First-principles data

crystal	space group	functional	remark	result	expt.
BaSrTi2O6	P4/mmm	HSE	-	calculated minimum direct band gap 3.52 eV	BaSrTi2O6 (alloy, Pm-3m): smallest direct gap = 3.96 eV (film, optical transmittance)
Zn3Te2Se	Cc	r2SCANh	-	calculated minimum direct band gap 2.26 eV; density 5.54 g cm⁻³; formation energy with respect to competing phases 14 meV atom⁻¹	-
Ba3(AsO4)2	R-3m	HSE	-	calculated minimum direct band gap 6.48 eV; calculated band gap with SOC 6.25 eV	-
chalcopyrite BeSiAs2	I-42d	HSE	-	calculated minimum direct band gap 1.66 eV; calculated band gap with SOC 1.54 eV	-
Rb2CdSiSe4	I-42m	HSE	-	calculated minimum direct band gap 3.37 eV	-
Cu2Ga2Te3Se	C2	HSE	-	calculated minimum direct band gap 1.28 eV; calculated band gap with SOC 1.09 eV	-
Cu2BeSiS4	I-4	HSE	-	calculated minimum direct band gap 3.06 eV; density 3.62 g cm⁻³; formation energy with respect to competing phases -21 meV atom⁻¹	-
Sc2TeO6	P321	HSE06+D3	-	calculated minimum direct band gap 5.25 eV; calculated band gap with SOC 5.14 eV; density 5.01 g cm⁻³; formation energy with respect to competing phases -76 meV atom⁻¹	-
calcium ferrite-type MgAl2O4	Pnma	r²SCAN	-	calculated minimum direct band gap 6.24 eV	-
Zn2SiTe4	I-4	HSE	-	calculated minimum direct band gap 1.78 eV; calculated band gap with SOC 1.34 eV	-
m-Li2ZrO3	-	HSE	-	calculated minimum direct band gap 5.51 eV	smallest direct gap = 5.5 eV (powder, UV-vis diffuse reflectance)
Cu2CdSiTeS3	Cm	HSE	-	calculated minimum direct band gap 1.83 eV; calculated band gap with SOC 1.73 eV	-
pyrochlore La2Hf2O7	Fd-3m	HSE	-	calculated minimum direct band gap 5.95 eV; calculated band gap with SOC 5.87 eV; density 7.95 g cm⁻³; formation energy with respect to competing phases -66 meV atom⁻¹	density = 7.84 g/cm³ (pyrochlore); La2Hf2O7 (Fd-3m): band gap = 5.6 eV (film, photoconductivity)
Cd3TeO6	P21/c	HSE	-	calculated minimum direct band gap 2.38 eV	-
MgSc2Si2O8	P2_1/c	HSE	-	calculated minimum direct band gap 6.63 eV	-
BaGd2Te4	Pnma	HSE	-	calculated minimum direct band gap 1.46 eV; calculated band gap with SOC 1.27 eV	-
Zn2Zr3O8	P6_3mc	HSE	-	calculated minimum direct band gap 5.02 eV; calculated band gap with SOC 4.95 eV	-
K2Pd3S4	Fddd	HSE	-	calculated minimum direct band gap 2.26 eV; calculated band gap with SOC 2.18 eV	-
CuZn2AlSe4	I-42m	HSE	-	calculated minimum direct band gap 2.24 eV	-
BiAsS3	P212121	r2SCAN+rVV10	-	calculated minimum direct band gap 1.58 eV	-
beta-TeO2	-	HSE06+D3	-	calculated minimum direct band gap 3.34 eV; calculated band gap with SOC 3.26 eV; density 5.89 g cm⁻³; formation energy with respect to competing phases -62 meV atom⁻¹	optical gap = 3.7 eV (optical absorption), density = 5.9 g/cm³ (tellurite, specific gravity of mineral)
L-SbOF	Pnma	HSE	-	calculated minimum direct band gap 4.59 eV; calculated band gap with SOC 4.24 eV	-
Ga4SnSb2Se	I-42m	HSE	-	calculated minimum direct band gap 0.66 eV	-
BaCa2Si3O9	P-1	r²SCAN	-	calculated minimum direct band gap 5.49 eV	-
perovskite SrBiO3	-	HSE	-	calculated minimum direct band gap 2.03 eV; calculated band gap with SOC 1.07 eV	-
Li4GaF7	F-43m	HSE	-	calculated minimum direct band gap 8.81 eV	-
monazite PrPO4	-	HSE	4f levels left out	calculated minimum direct band gap 7.56 eV	-
LiLa(CN2)2	P21/m	HSE	-	calculated minimum direct band gap 4.40 eV	-
Mg2TeSe	R3m	HSE	-	calculated minimum direct band gap 2.63 eV; calculated band gap with SOC 2.34 eV	-
K2TeSe3	P2_1/c	HSE	-	calculated minimum direct band gap 2.68 eV; calculated band gap with SOC 2.54 eV	-
SbAs3Se6	P2_1/m	r2SCAN+rVV10	-	calculated minimum direct band gap 0.79 eV	-
Cu2SiTe3	Cc	HSE	-	calculated minimum direct band gap 1.00 eV; calculated band gap with SOC 0.68 eV	-